{"compound": "LaFe10Ga3C", "space_group": "Fmm2", "method": "DFT-PBE", "largest spin moment on one atom [μB]": 2.550}
{"compound": "Sn2Zr3CGe4", "space_group": "Imm2", "method": "PET-OMAD-S (machine-learned potential)", "volume [Å³ per atom]": 25.0}
{"compound": "scandium aluminate", "space_group": "C2/m", "system": "+1.5% (001) biaxial strain", "method": "rigid-ion Morse (force field)", "energy relative to the unstrained cell [meV/atom]": 5.357, "mean in-plane stress, positive in tension [GPa]": 5.181}
{"compound": "InGa2AlO6", "space_group": "Cm", "method": "DFT-PBEsol", "shortest distance from O to its first shell of neighbours [Å]": 1.830, "longest distance from O to its first shell of neighbours [Å]": 2.187}
{"compound": "YScN2", "space_group": "P4/mmm", "method": "DFT-PBE", "lattice constant a [Å]": 3.349, "lattice constant c [Å]": 4.722, "density [g/cm³]": 5.076, "mean distance to the nearest neighbour [Å]": 2.361}
{"compound": "HgCdSeTe", "space_group": "P3m1", "method": "DFT (LDA)", "formation energy [eV per atom]": -0.24}
{"compound": "CuZr", "space_group": "Pm-3m", "system": "-1.5% biaxial strain in the (111) plane", "method": "DFT (LDA)", "remark": "doubtful", "mean in-plane stress, positive in tension [GPa]": -3.053}
{"compound": "AuAg3", "space_group": "Pmmn", "system": "uniaxial strain ε = -2.4% along [010]", "method": "DFT-PBE", "density of states within about 0.2 eV of the Fermi level [states/eV per atom]": 0.250}
{"compound": "RuV3O8", "space_group": "Cmmm", "method": "DFT-PBEsol", "remark": "doubtful", "largest spin moment on one atom [μB]": 0.274}
{"compound": "YSc4N5", "space_group": "Immm", "system": "+1.5% (001) biaxial strain", "method": "PET-OMat-S (machine-learned potential)", "volume [Å³ per atom]": 12.5}
{"compound": "tetracobalt nitride", "space_group": "P-43m", "lab value": "Co4N (Pm-3m): ordered moment = 1.43 μB (film, for Co, 300 K, XMCD)", "method": "DFT (LDA)", "density of states within about 0.2 eV of the Fermi level [states/eV per atom]": 1.130, "spin polarisation near the Fermi level [%]": -29.31, "largest spin moment on one atom [μB]": 1.035}
{"compound": "CdZnAsCl", "space_group": "R3m", "system": "external pressure of 1.5 GPa", "method": "DFT-PBEsol", "lattice constant a [Å]": 4.096, "lattice constant c [Å]": 20.06, "density [g/cm³]": 4.923, "mean distance to the nearest neighbour [Å]": 2.479, "shortest distance from As to its first shell of neighbours [Å]": 2.368, "longest distance from As to its first shell of neighbours [Å]": 2.511}
{"compound": "TiSi2C2Sn", "space_group": "P3m1", "method": "DFT-PBEsol", "remark": "doubtful", "spin polarisation near the Fermi level [%]": 35.96}
{"compound": "ZrPtGe", "space_group": "F-43m", "method": "DFT-PBEsol", "bulk modulus [GPa]": 159}
{"compound": "TaWCrC", "space_group": "P3m1", "method": "rSCAN", "remark": "doubtful: it includes the strain energy of another functional's geometry", "energy relative to the P-3m1 order with 0% unlike pairs [meV/atom]": -6.149}
{"compound": "PbCr4O9", "space_group": "P2/c", "method": "PBE+U", "largest spin moment on one atom [μB]": 2.960}
{"compound": "ZrSiGe2", "space_group": "P3m1", "method": "DFT (LDA)", "remark": "doubtful: it includes the strain energy of another functional's geometry", "formation energy [eV per atom]": 0.31}
{"compound": "Ga3AlO6", "space_group": "R3", "method": "DFT-PBEsol", "volume [Å³ per atom]": 9.4}
{"compound": "IrCoAl2", "space_group": "Fm-3m", "method": "DFT-PBE", "density of states within about 0.2 eV of the Fermi level [states/eV per atom]": 0.405, "mean Fermi velocity [10⁵ m/s]": 3.514}
{"compound": "Hf3S4Se2", "system": "nanosheet, biaxial in-plane strain ε = +0.75%", "method": "DFT-PBE", "electron affinity [eV]": 4.99}
{"compound": "Al2PAs", "space_group": "P3m1", "system": "uniaxial strain ε = +0.5% along [11-20]", "method": "HSEsol", "calculated smallest direct gap [eV]": 2.879}
{"compound": "ZnIn2SiO6", "space_group": "P-6m2", "method": "DFT-r2SCAN", "density [g/cm³]": 5.997, "mean distance to the nearest neighbour [Å]": 1.899, "lattice constant a [Å]": 3.348, "mean distance from the Si site to its 5 nearest neighbours [Å]": 1.818}
{"compound": "TaReSi", "space_group": "Ima2", "system": "+1.5% biaxial strain in the (100) plane", "method": "vdW-DF-cx", "density of states within about 0.4 eV of the Fermi level [states/eV per atom]": 0.491}
{"compound": "RuTa3O8", "space_group": "R-3", "method": "AM05", "remark": "doubtful: the average over energy may be far from the value at the Fermi level itself, and can even change the other way", "density of states within about 0.4 eV of the Fermi level [states/eV per atom]": 0.446}
{"compound": "ZrTaN2", "space_group": "P-6m2", "method": "DFT-r2SCAN", "calculated band gap [eV]": 0.00}
{"compound": "cubic perovskite strontium stannate", "lab value": "SrSnO3 (Pnma): volume = 13.07 Å³/atom (diffraction)", "method": "DFT-PBEsol", "volume [Å³ per atom]": 13.4}
{"compound": "Na2Cu2SeTe", "space_group": "P4mm", "method": "DFT-PBEsol", "mean electron effective mass [electron masses]": 0.08}
{"compound": "alpha-cristobalite gallium phosphate", "system": "uniaxial strain ε = -0.8% along [010]", "method": "SevenNet-0 (machine-learned potential)", "energy relative to the unstrained cell [meV/atom]": 0.109, "uniaxial stress, positive in tension [GPa]": -0.296}
{"compound": "RuRhAl", "space_group": "Pmmm", "method": "DFT-PBEsol", "net magnetic moment [μB per atom]": 0.17}
{"compound": "manganese sulfide", "space_group": "R-3m", "system": "+0.8% (0001) biaxial strain", "method": "DFT-PBEsol", "strain normal to the (0001) plane [%]": -0.720}
{"compound": "cubic Laves phase Au2Bi", "lab value": "volume = 20.87 Å³/atom (diffraction)", "method": "PET-OMAD-S (machine-learned potential)", "volume [Å³ per atom]": 20.8}
{"compound": "NiAg2Al5", "space_group": "Pmm2", "system": "+1.2% (001) biaxial strain", "method": "EAM (force field)", "remark": "doubtful: it relaxed to a cell whose proportions differ from the given one's by over 8%", "volume [Å³ per atom]": 16.3}